Calculated properties

Compound	Symmetry	System	Theory	Result	measured
NaGa$_{2}$H$_{7}$	C2, no. 5	-	DFT (r2SCAN)	magnetic moment 0.00 μB/atom	-
Be(BF4)F	Cmc21	-	DFT (r2SCAN)	high-frequency dielectric constant ε$_{∞}$ (r2SCAN) 1.69	-
rhombohedral GaV$_{4}$Se$_{8}$	-	-	DFT (PBE)	average volume per atom 20.5 Å3/atom	GaV4Se8 (F-43m): volume 20.02 Å³/atom (diffraction)
LiMn2AsO6	P1	element: Li	r2SCAN+U	energy above hull after full Li removal 91 meV atom⁻¹	-
RbAuI$_{3}$	C2/m, no. 12	-	r2SCAN+rVV10	E$_{form}$ -0.75 eV/atom	-
K$_{2}$MnP$_{2}$O$_{7}$	P-42$_{1}$m, no. 113	-	r2SCAN+U	average volume per atom 15.3 Å3/atom	-
KCu$_{3}$Te$_{2}$	C2/m, no. 12	-	hybrid DFT (HSE06)	calculated bandgap energy 1.43 eV	-
Mn$_{2}$Fe$_{2}$SiP	P2$_{1}$/m, no. 11	-	DFT (r2SCAN)	average volume per atom 11.9 Å3/atom	-
Sr$_{2}$ZnWO$_{6}$ (strontium zinc tungstate)	C2/m, no. 12	-	HSEsol	calculated smallest direct band-gap energy E$_{g}$,dir 4.80 eV; crystallographic density D$_{x}$ 7.11 g/cm^3; formation energy ΔE$_{cp}$ relative to the most competing phases -12 meV atom⁻¹	-
RbAgC$_{2}$	P4/mmm, no. 123	-	DFT (r2SCAN)	average volume per atom 26.7 Å3/atom	-
Cs$_{2}$CaCl$_{4}$	Cmcm, no. 63	-	r2SCAN+rVV10	E$_{form}$ -2.57 eV/atom	-
Sr3SnSe4	Pmn21	-	DFT (r2SCAN)	E$_{form}$ -1.89 eV/atom	-
Na$_{5}$Co$_{2}$S$_{4}$Br	I4mm, no. 107	-	DFT (r2SCAN)	average volume per atom 21.4 Å3/atom	-
Li5EuPbSn	P4/mmm	-	DFT (r2SCAN)	K$_{0}$ 31 GPa	-
Rb$_{4}$CrAsP$_{2}$	I4/m, no. 87	-	r2SCAN+rVV10	maximum local moment m$_{max}$ 2.62 μ_B; μ$_{0M}$ 0.09 T; Fermi-level spin polarization magnitude 100 %; E(lowest non-FM order) − E(FM) 27.5 meV per magnetic atom	-
ZrIBr	R3m, no. 160	-	DD-r2SCANH with spin-orbit coupling	DD-r2SCANH minimum direct gap minus fundamental gap 0.71 eV	-
Li4AgI5	Cc	-	DFT (PBE)	E$_{form}$ -1.05 eV/atom	-
Co$_{2}$BeB$_{2}$	Immm, no. 71	-	DFT (PBE)	magnetic moment 0.00 μB/atom	-
MgNiO$_{2}$(OH)$_{2}$	Pm, no. 6	no spin	DFT (r2SCAN)	crystallographic density D$_{x}$ 4.11 g/cm^3; E$_{coh}$ per atom 4.25 eV/atom	-
CoOs$_{3}$As$_{8}$	P2/m, no. 10	-	DFT (r2SCAN)	E$_{form}$ -0.27 eV/atom	-
perovskite sodium nickel fluoride	-	-	r2SCAN+U	magnetic moment 0.00 μB/atom	NaNiF3 (phase not stated): saturation moment per atom 0.0118 μB (in a saturating field, 77 K, weak ferromagnetic moment of canted antiferromagnet)
Hf$_{2}$NbCo$_{4}$RhB$_{2}$	P4/mbm, no. 127	-	DFT (r2SCAN)	crystallographic density D$_{x}$ 10.77 g/cm^3; E$_{coh}$ per atom 6.05 eV/atom; DOS(E$_{F}$) 0.498 per eV per atom	-
BaZrB$_{2}$S$_{6}$	R-3, no. 148	-	hybrid DFT (HSE06)	calculated smallest direct band-gap energy E$_{g}$,dir 2.63 eV	-
Ca$_{2}$Fe$_{3}$Sb$_{2}$O$_{12}$	C2/m, no. 12	-	r2SCAN+U	magnetic moment 0.00 μB/atom	-